| Compound | Space group | System | Functional | Calculated smallest direct gap [eV] | experimental value |
|---|---|---|---|---|---|
| Cs2SnBr4I2 | I4/mmm | (100) surface, 11.9 Å film | DFT (LDA) | 1.032 | Cs2SnBr4I2 (alloy, Fm-3m): band gap = 1.63 eV (film, from diffuse reflectance spectra) |